Calculated properties

Ag2GeS3 (Cmc21); PBE0; volume per atom: 22.7 Å³/atom; vs measured: volume 22.06 Å³/atom (diffraction)
Al3GaN2As2 (Cmm2); GGA-PBEsol; volume per atom: 15.8 Å³/atom
tungsten aluminum carbide W2AlC (P63/mmc), (10-10) plane strained biaxially by -2.25%; optB88-vdW; volume per atom: 13.0 Å³/atom
Mn-Fe-Ni compound MnFeNi10 (C2/m); GGA-PBEsol; volume per atom: 10.6 Å³/atom
InSn2 (Fmmm); HSE06 hybrid DFT; volume per atom: 27.0 Å³/atom
In-Sn compound InSn (P-1); WC; volume per atom: 26.8 Å³/atom
lanthanum tungsten nitride LaWN3 (Pmc21); SevenNet-l3i5 (machine-learned potential); volume per atom: 13.3 Å³/atom
ScPt2Zn (I4/mmm), -2.25% uniaxial strain along [100]; GGA-PBEsol; volume per atom: 15.3 Å³/atom
Ca2Ir2GaSi (P4mm); PET-MAD-S 1.6 (machine-learned potential); volume per atom: 20.6 Å³/atom
Zr-Ir-Fe-Co compound Zr3Ir6Fe2Co (C2/m); r2SCAN meta-GGA (remark: doubtful: it relaxed to a cell whose proportions differ from the given one's by over 8%); volume per atom: 15.4 Å³/atom
Sc2AsTe (R-3m); OFR2; volume per atom: 22.4 Å³/atom
L21 TaNi2Al, (001) plane strained biaxially by +0.5%; GGA-PBEsol; volume per atom: 13.0 Å³/atom
Ga4NP3 (Amm2); PET-MAD-S 1.6 (machine-learned potential); volume per atom: 17.8 Å³/atom
Y-Cu-In-Al compound Y3CuIn2Al3 (P-62m); r2SCAN meta-GGA; volume per atom: 21.7 Å³/atom
V2CGe (R3m); r2SCAN meta-GGA; volume per atom: 11.7 Å³/atom
magnesium zinc oxide Mg5ZnO6 (P-4m2), at 1.5 gigapascals; r2SCAN meta-GGA; volume per atom: 14.2 Å³/atom